Computed values

cubic niobium monoxide (#221), ε_biax = -1% in the (001) plane by GGA-PBE -> N(E) within ~0.2 eV of EF 0.396 states/eV per atom, E_strain 5.143 meV atom⁻¹, average in-plane stress (tensile positive) -6.214 GPa
rhombohedral ordered InSe0.5S0.5 (#160) by PBE+D3(BJ) -> calculated minimum direct energy gap 0.482 eV
monoclinic Al1 Hf1 N6 Zr4 (#6) by GGA-PBEsol -> atomic volume 11.2 A^3/atom
tetragonal Al1 Co1 Ga1 Pd1 (#99), at p = 6 GPa by GGA-PBEsol -> atomic volume 12.4 A^3/atom
InAl2P3 (P3m1) by r²SCAN -> atomic volume 22.1 A^3/atom
trigonal Mo1 S2 Se2 Ta1 (#156), at p = 6 GPa by LDA -> total DOS at the Fermi energy 0.527 states/eV per atom
Li2H2SbCl (Pm), at 7.5 GPa by GGA-PBE -> volumetric mass density 3.673 g/cm3, mean nearest-neighbour distance 1.930 Å, (V − V0)/V0 -31.60 %
trigonal rubidium hexafluorogermanate by GW (G0W0 from PBE) -> calculated bandgap energy 10.02 eV
hexagonal Fe1 Nd1 Ni4 (#187), at p = 8 GPa by SevenNet-l3i5 (machine-learned potential) -> atomic volume 13.6 A^3/atom
orthorhombic O9 Sn1 Sr3 Zr2 (#65), at p = 12 GPa by GGA-PBEsol -> calculated minimum direct energy gap 4.215 eV
rhombohedral ordered In1.5Ga0.5S3 (#146) by PBEsol+D3(BJ) -> calculated minimum direct energy gap 0.500 eV
trigonal ordered Mg0.25Zn0.75O (#156), ε_biax = -1% in the (0001) plane by PET-OMat-S+D3(BJ) (machine-learned potential) -> atomic volume 12.0 A^3/atom
monoclinic ordered W0.6Mo0.4N (#8), ε_biax = -0.5% in the (100) plane by r²SCAN -> lattice constant a 7.596 Å, lattice constant b 2.845 Å, c 9.908 Å, volumetric mass density 13.37 g/cm3, mean nearest-neighbour distance 2.141 Å, shortest bond length from N to its first coordination sphere 2.122 Å
WS2 (Pa-3), at 1 GPa by rev-vdW-DF2 -> atomic volume 17.0 A^3/atom [experimental value: WS2 (R3m) at ambient pressure: volume 17.74 Å³/atom (diffraction)]
anti-Ruddlesden-Popper Sr4Sb2O (#139) by GGA-PBEsol -> ΔHf -1.75 eV per atom
tetragonal ordered ZrGe0.5Si0.5O4 (#82), -3.6% uniaxial strain parallel to [001] by GGA-PBEsol -> average transverse strain 0.934 %